| Compound | Symmetry | measured | Functional | Remark | Calculated bandgap [eV] |
|---|---|---|---|---|---|
| Al2VO5 | No. 63 | - | HSE06 hybrid DFT | - | 2.25 |
| ordered Pd2Ge0.5Si0.5 | No. 62 | - | HSE06 hybrid DFT | - | 0.00 |
| BaY2NiO5 | No. 71 | band gap 2.3 eV (photoemission and inverse photoemission) | HSE06 hybrid DFT | - | 3.64 |
| GePN3 | No. 9 | - | HSE06 hybrid DFT | - | 5.30 |
| ordered Cd0.75Zn0.25Te | No. 121 | - | HSE06 hybrid DFT | - | 1.64 |
| Bi4As2S3 | No. 166 | - | HSE06 with spin-orbit coupling | - | 0.00 |
| BaLaAuS3 | No. 62 | - | HSE06 hybrid DFT | - | 2.34 |
| MgMo2O7 | No. 14 | - | HSE06 hybrid DFT | - | 5.31 |
| RbHfF5 | Cmce | - | HSE06 hybrid DFT | - | 9.11 |
| W2OsAl2 | No. 139 | - | r2SCAN meta-GGA | - | 0.00 |
| Ca4HfN4 | No. 2 | - | HSE06 hybrid DFT | - | 2.15 |
| CdGa4P4S | Cm | - | HSE06+D3 | - | 2.50 |
| Ca6HfO8 | No. 225 | - | HSE06 hybrid DFT | - | 5.85 |
| Ba2HoBiO6 | No. 225 | - | r2SCAN meta-GGA | 4f levels left out | 2.71 |
| Sr9Ca17BeO27 | No. 160 | - | r2SCAN meta-GGA | - | 4.01 |
| CaLa2Se4 | No. 122 | - | G0W0 with spin-orbit coupling | - | 2.99 |